First-principles data

According to PET-OMAD-S (machine-learned potential), Be3ZnSeTe3 in Pm (+1% biaxial strain in the (100) plane) has a volume of 22.5 Å³ per atom.
According to AM05, Nb4Ru3Al in P4/mmm has a volume of 15.8 Å³ per atom.
At the r2SCAN meta-GGA level, rock-salt magnesium selenide (uniaxially strained by -3% along [111]) shows a volume of 20.0 Å³ per atom.
According to r2SCAN meta-GGA, MgCdSnS3 in P3m1 ((11-20) plane strained biaxially by -0.5%) has a volume of 20.8 Å³ per atom.
According to DFT (PBEsol), BeCd2ZnTe4 in R3m has a volume of 29.5 Å³ per atom.
At the PET-OMAD-S (machine-learned potential) level, Cd2Hg2SSeTe2 in Amm2 shows a volume of 30.4 Å³ per atom.
At the Stillinger-Weber (force field) level, HgTe in F-43m (at 4 GPa) shows a volume of 31.0 Å³ per atom. Experimentally, HgTe (F-43m) at ambient pressure has a volume of 33.85 Å³/atom (diffraction).
According to DFT (PBEsol), InGa5BSb7 in R3m has a volume of 27.8 Å³ per atom.
At the DFT (PBEsol) level, CdZn2S3 in I-4m2 (+1.5% biaxial strain in the (001) plane) shows a volume of 21.2 Å³ per atom.
According to r2SCAN+SOC, Zn2Cd2SeTe3 in Amm2 has a volume of 30.2 Å³ per atom.
According to EAM (force field), TiAgAl in Immm has a volume of 17.9 Å³ per atom.
At the optPBE-vdW level, SrCuAgTe2 in I-4m2 shows a volume of 26.9 Å³ per atom.
At the r2SCAN meta-GGA level, ReCu4In in F-43m shows a volume of 13.3 Å³ per atom.
At the MS-B86bl level, Sc2MoN4 in Fddd shows a volume of 13.1 Å³ per atom.
At the DFT (PBEsol) level, TiRh2Zn in Fm-3m shows a volume of 13.6 Å³ per atom.
At the MACE-MPA-0 (machine-learned potential) level, BaNiZnF6 in P312 shows a volume of 16.1 Å³ per atom.
At the r2SCAN meta-GGA level, VNi2Zn in P4/mmm shows a volume of 11.6 Å³ per atom.
At the EAM (force field) level, Fe2CoNi5 in P2/m shows a volume of 11.1 Å³ per atom.
At the HSE06 hybrid DFT level, TaAlRu3 in Cmcm shows a volume of 14.3 Å³ per atom.
At the r2SCAN meta-GGA level, Ti3Co2Cu in P4/mmm ((001) plane strained biaxially by -3%) shows a volume of 13.3 Å³ per atom.
According to PET-OMAD-S (machine-learned potential), MgScPtAu in F-43m has a volume of 17.1 Å³ per atom.
At the DFT (PBEsol) level, Hf2WTiSi4 in Pmm2 shows a volume of 16.0 Å³ per atom.
According to r2SCAN+D3(BJ)-ATM, Ba3HfZrTiO9 in P3m1 has a volume of 13.9 Å³ per atom.
At the r2SCAN meta-GGA level, PdAg in P-6m2 shows a volume of 16.0 Å³ per atom.
According to GAM, TaPb2CGe2 in I-4m2 has a volume of 24.8 Å³ per atom.
At the r2SCAN meta-GGA level, SrGeNb2O8 in C2/m shows a volume of 15.0 Å³ per atom.
At the LAK level, Mg5Ga in R32 shows a volume of 21.1 Å³ per atom.
According to PET-OMAD-S (machine-learned potential), TaNb5As2P4 in Imm2 ((001) plane strained biaxially by -2%) has a volume of 15.8 Å³ per atom.
At the BEEF-vdW level, Ru2AgGa4 in I4/mmm shows a volume of 16.4 Å³ per atom.
At the HSE06 hybrid DFT level, Mo2ZrN in Cmmm shows a volume of 14.5 Å³ per atom.
According to SCAN+rVV10, LaYAgCu in P4mm has a volume of 23.5 Å³ per atom.
According to HISS, TaW2 in Fd-3m has a volume of 17.1 Å³ per atom.